When Br8Li2PuSn (space group P-1, no. 2) is calculated with r²SCAN+rVV10, the net magnetization is 0.0 μ_B/atom. When EuZn2Sb2 (space group P-3m1) is calculated with r²SCAN+rVV10, the net magnetization is 1.4 μ_B/atom. Measurements on it find a saturation moment per atom of 1.44 μB (trigonal CaAl2Si2-type, single crystal, in a saturating field, 2 K, SQUID magnetometry). When V3FePt6 (space group P21/m) is calculated with r2SCAN, the net magnetization is 0.0 μ_B/atom. We ran r2SCAN on EuFe4Sb12 (space group Im-3) and found that its net magnetization is 0.0 μ_B/atom. In experiments on EuFe4Sb12 (Im-3), the saturation moment per atom is 0.251 μB (filled skutterudite, 2 K, at 6 T, Eu filling possibly incomplete). We ran r²SCAN+rVV10 on K3NaPa2Se6 (space group C2/m) and found that its net magnetization is 0.0 μ_B/atom. When PaPdS3 (space group P21/c, no. 14) is calculated with r2SCAN, the net magnetization is 0.0 μ_B/atom. We ran r2SCAN on MoNbSn4 (space group I4/mcm, no. 140) and found that its net magnetization is 0.0 μ_B/atom. We ran r2SCAN on Ni2Ge3S3 (space group R-3) and found that its net magnetization is 0.2 μ_B/atom.